Simulation summary

HfSn2SSe5 in P3m1, -1.5% uniaxial strain along [1-100] by HSE06+D3 => volume 25.6 Å³/atom
trigonal Au1 Bi3 Co1 Cu1 in P-3m1, no. 164, at a pressure of 6 GPa by PBEsol => volume 20.1 Å³/atom
cubic Pt1 S1 Sb1 in P213, no. 198 by LAK => volume 21.7 Å³/atom
orthorhombic Al1 Cs1 Te2 in Immm, no. 71, at a pressure of 6 GPa by HSE06 => volume 32.3 Å³/atom
hexagonal Au1 In5 Y3 in P-62m, no. 189 by PBEsol => volume 23.8 Å³/atom
monoclinic Be1 Cu1 Ga1 Se3 in Cc, no. 9 by HSE06 => volume 20.3 Å³/atom
monoclinic Cu2 In1 Lu1 Te4 in P2/m, no. 10 by PET-OMat-S (machine-learned potential) => volume 27.9 Å³/atom
HfRu3C in Pm-3m, +1.6% biaxial strain in the (110) plane by WC => volume 13.5 Å³/atom
beta-boron trioxide by SCAN => volume 7.4 Å³/atom; vs observed: B2O3 (P3121): volume = 9.05 Å³/atom (diffraction)
monoclinic Ni3 Ti1 in P21/m, no. 11 by MEAM (force field) => volume 12.1 Å³/atom; vs observed: Ni3 Ti1 (P63/mmc): volume = 11.67 Å³/atom (diffraction)
monoclinic Ag1 Au1 B2 O4 in C2, no. 5 by rev-vdW-DF2 => volume 12.8 Å³/atom
cubic Co1 Fe1 Ga1 V1 in F-43m, no. 216, uniaxial strain ε = -1.6% along [001] by SevenNet-l3i5 (machine-learned potential) => volume 11.8 Å³/atom